Simulation summary

| Compound | Symmetry | Case | Functional | Remark | Result | measured |
|---|---|---|---|---|---|---|
| magnesium bismuth oxide MgBi2O6 | P-31m | - | r²SCAN | doubtful: two programs disagree under PBEsol | theoretical minimum direct energy gap 0.779 eV | MgBi2O6 (P42/mnm): optical gap 1.61 eV (diffuse reflectance) |
| Ce-Ir compound CeIr3 | R-3m | under uniaxial strain of -1.6% in the [11-20] direction | PET-OMat-S (machine-learned potential) | - | E(ε) − E(0) 3.030 meV atom⁻¹; longitudinal stress in uniaxial tension (+) or compression (−) -3.389 GPa | - |
| gallium aluminum phosphide GaAlP2 | R3m | at the lattice parameters of GaAlAs2 | r²SCAN | - | average nearest-neighbor distance 2.453 Å; mean bond length between the P site and its 4 nearest neighbours 2.456 Å | - |
| InCuSe | R-3m | - | optB86b-vdW+U | - | theoretical Eg 0.00 eV | - |
| niobium titanium molybdenum sulfide NbTiMoS6 | P3m1 | - | rVV10 | - | E_f -1.13 eV atom⁻¹ | - |
| GeBr4 | I-42m | at 6 GPa | HSE06+D3 | - | lattice constant a 5.069 Å; cell parameter along the c axis 10.13 Å; density 5.002 g/cc; average nearest-neighbor distance 2.254 Å | - |
| AlN | Fm-3m | +0.75% uniaxial strain along [001] | HSE | - | me* 0.38 m₀ | - |
| gold tin antimonide AuSnSb | P2_13 | - | HSE | doubtful: it includes the strain energy of another functional's geometry | E_f -0.09 eV atom⁻¹ | - |
| zirconium tin nitride Zr6Sn3N2 | C2/m | - | r²SCAN | - | E_f -0.93 eV atom⁻¹ | - |
| Ag2CoAl3 | P4/mmm | - | MACE-MPA-0 (machine-learned potential) | without LO-TO splitting | highest Γ-point phonon frequency 334 cm-1 | - |
| Ir-Ga-Al compound IrGa4Al | I4/mcm | - | optB88-vdW | doubtful: the average over energy may be far from the value at the Fermi level itself, and can even change the other way | mean density of states in a window of roughly ±0.4 eV centred on EF 0.360 states/eV per atom | - |
| cadmium oxide CdO | Pm-3m | pressurized to 12 GPa | LDA | - | cell volume per atom 10.8 Å^3/atom | CdO (Fm-3m) at ambient pressure: volume 12.94 Å³/atom (diffraction) |
| CaBa2B6O12 | R-3 | - | HSE | - | theoretical minimum direct energy gap 7.053 eV; optical transition energy (median) 13.98 eV | - |
| Si2CGe | Cm | under biaxial strain of -0.75% in the (001) plane | LDA | - | mean density of states in a window of roughly ±0.4 eV centred on EF 0.133 states/eV per atom | - |
| Ni-Zn compound NiZn3 | I4/mmm | at the lattice parameters of NiAu3 | rMS-RPBEl | - | avg. Fermi velocity vF 7.575 10⁵ m/s; largest on-site spin moment 0.000 μ_B | - |
| zirconium oxide Zr2O | P-3m1 | at the lattice parameters of Ti2O | r²SCAN | - | average nearest-neighbor distance 2.136 Å; mean bond length between the Zr site and its 3 nearest neighbours 2.136 Å | - |
| SnHgCu2SSe3 | Cm | under uniaxial strain of -0.5% in the [001] direction | HSE | - | theoretical Eg 0.46 eV | - |
| C8H7BrO2 | P-1 | at 8 GPa | r²SCAN+D3(BJ) | - | cell volume per atom 8.0 Å^3/atom | C8H7BrO2 (P-1) at ambient pressure: volume 10.70 Å³/atom (173 K, diffraction) |
| Hf-Mn-Ir-Rh compound HfMnIrRh | F-43m | - | r²SCAN | - | total magnetic moment per atom 1.25 Bohr magnetons per atom | - |
| Pd6Ba2GeAs | R-3m | - | LAK | - | mean density of states in a window of roughly ±0.2 eV centred on EF 0.410 states/eV per atom | - |
| L12 Al3Ti | - | under uniaxial strain of -2% in the [110] direction | GW (G0W0@PBE) | - | mean density of states in a window of roughly ±0.2 eV centred on EF 0.605 states/eV per atom; avg. Fermi velocity vF 5.251 10⁵ m/s | - |
| V-Pt compound VPt7 | Fm-3m | - | LDA | doubtful | total magnetic moment per atom 0.14 Bohr magnetons per atom | - |
| lanthanum hafnium phosphide LaHfP2 | R-3m | - | r²SCAN | - | mean density of states in a window of roughly ±0.2 eV centred on EF 0.353 states/eV per atom; avg. Fermi velocity vF 6.730 10⁵ m/s; GH 67.54 GPa; Young's modulus (Voigt–Reuss–Hill average) 168.1 GPa; elastic stiffness coefficient c11 189.3 GPa; elastic stiffness coefficient c12 53.60 GPa | - |
| Ti4Pb2O9F2 | C2/m | under biaxial strain of +1% in the (010) plane | GGA-PBEsol | - | hole eff. mass (directional harmonic avg.) 2.571 m₀; E(ε) − E(0) 0.787 meV atom⁻¹; average in-plane stress (tensile positive) 1.698 GPa | - |
| niobium silicide Nb3Si2 | P4/mbm | - | GGA-PBEsol | - | mean density of states in a window of roughly ±0.2 eV centred on EF 0.668 states/eV per atom | - |
| Nb-In-Al compound Nb12InAl3 | Pmmm | under uniaxial strain of -1.5% in the [010] direction | r²SCAN | - | mean density of states in a window of roughly ±0.4 eV centred on EF 1.148 states/eV per atom; E(ε) − E(0) 2.258 meV atom⁻¹; longitudinal stress in uniaxial tension (+) or compression (−) -2.356 GPa | - |
| Li2SiO3 | Cmc2_1 | under uniaxial strain of +1.2% in the [010] direction | PET-MAD-S 1.6+D3(BJ) (machine-learned potential) | - | cell volume per atom 9.6 Å^3/atom | unstrained Li2SiO3 (Cmc21): volume 9.84 Å³/atom (diffraction) |
| In4PN2Sb | I-4 | - | r²SCAN | - | reflectance at 589 nm 35.95 %; index of refraction at 589 nm 3.502; Im(ñ) at 589 nm 1.266; index of refraction at 193 nm 1.645; Im(ñ) at 193 nm 2.086 | - |
| chromium titanium tungsten nitride Cr2TiW2N5 | P3m1 | under biaxial strain of +2% in the (0001) plane | GGA-PBEsol | - | mean density of states in a window of roughly ±0.2 eV centred on EF 0.578 states/eV per atom; electron spin polarization in an energy window around EF 31.21 %; E(ε) − E(0) 13.67 meV atom⁻¹; average in-plane stress (tensile positive) 12.94 GPa | - |
| Ca3Zn2CdS3Se3 | Cm | - | HSE | - | density 3.636 g/cc; average nearest-neighbor distance 2.517 Å; lattice constant a 14.68 Å; b lattice parameter 4.319 Å; cell parameter along the c axis 10.08 Å; β angle of the conventional unit cell 95.45 degrees | - |
| wurtzite MgSe | P6_3mc | uniaxial [1-100] strain of -2.25%, laterally clamped | HSE06@PBE | - | theoretical minimum direct energy gap 3.696 eV | unstrained MgSe (zinc blende, F-43m): band gap 4.05 eV (300 K) |
| vanadium aluminum boride V2AlB2 | Cmmm | - | r²SCAN | - | total magnetic moment per atom 0.41 Bohr magnetons per atom | - |